{"formula": "GaPO4", "sg": "I-4", "xc": "DFT-r2SCAN", "V/N [A^3/atom]": 15.0, "experimental value": "GaPO4 (P3121): volume 12.60 Å³/atom (173 K, diffraction)"}
{"formula": "ordered ZnSe0.2Te0.8", "sg": "Imm2, no. 44", "case": "(001) in-plane biaxial strain of +2.25%, no out-of-plane cell relaxation", "xc": "DFT-r2SCAN", "computed band-gap energy [eV]": 1.44}
{"formula": "ordered Hg3P0.5As0.5", "sg": "P-6m2, no. 187", "xc": "DFT-PBE", "near-Fermi-level density of states (DOS, window half-width ≈ 0.2 eV) [states/eV per atom]": 0.422}
{"formula": "lithium aluminum disulfide", "sg": "R3m, no. 160", "case": "using the LiGaS2 cell parameters", "xc": "DFT-PBE", "computed band-gap energy [eV]": 1.50}
{"formula": "CrWN2", "sg": "R-3m, no. 166", "xc": "DFT-PBEsol", "remark": "not the ground state", "V/N [A^3/atom]": 9.4}
{"formula": "MoNbRu2", "sg": "P4/mmm, no. 123", "xc": "PET-MAD-S 1.6 (machine-learned potential)", "lowest Γ-point phonon frequency excluding acoustic modes (imaginary reported as negative) [1/cm]": 89.21}
{"formula": "YPt3B", "sg": "Pm-3m, no. 221", "case": "using the YRh3B cell parameters", "xc": "SCAN", "near-Fermi-level density of states (DOS, window half-width ≈ 0.2 eV) [states/eV per atom]": 0.504}
{"formula": "AgFeZrF7", "sg": "Cmcm, no. 63", "xc": "PBE+U", "magnetic moment per atom [Bohr magnetons per atom]": 0.40}
{"formula": "stannous oxide", "sg": "Pmn21, no. 31", "xc": "MACE-MPA-0 (machine-learned potential)", "remark": "doubtful: it includes the strain energy of another functional's geometry", "heat of formation [eV/atom]": -1.33, "experimental value": "SnO (romarchite, P4/nmm): formation enthalpy -285.8 kJ/mol, or -1.481 eV/atom"}
{"formula": "Ga3Al2BN6", "sg": "Cm, no. 8", "case": "P = 6 GPa", "xc": "DFT-PBEsol", "maximum first-shell bond length around boron [Å]": 1.759, "relative volume variation [%]": -2.683}
{"formula": "Ge5C3", "sg": "P-43m", "case": "+2% uniaxial strain along [001]", "xc": "DFT-PBEsol", "V/N [A^3/atom]": 14.4}
{"formula": "GeZrO4", "sg": "P21/m, no. 11", "xc": "DFT-PBE", "heat of formation [eV/atom]": -2.43}
{"formula": "YScGa2N4", "sg": "P4/mmm, no. 123", "xc": "PET-OMAD-S (machine-learned potential)", "V/N [A^3/atom]": 11.4}
{"formula": "InB5N3P3", "sg": "Amm2, no. 38", "xc": "PBEsol+D3", "remark": "doubtful: it includes the strain energy of another functional's geometry", "heat of formation [eV/atom]": 0.11}
{"formula": "ordered Si0.5Ge0.5", "sg": "P3m1, no. 156", "case": "under uniaxial strain of +1% in the [1-100] direction, other dimensions fixed", "xc": "GFN1-xTB (tight binding)", "computed band-gap energy [eV]": 0.22, "experimental value": "Si0.5Ge0.5 (alloy, amorphous): optical gap 1.43 eV (film, hydrogenated a-Si,Ge:H, about 50 at.% Ge, magnetron sputtered, Tauc plot)"}
{"formula": "rhombohedral germanium monotelluride", "case": "P = 3 GPa", "xc": "DFT-r2SCAN", "relative volume variation [%]": -7.311}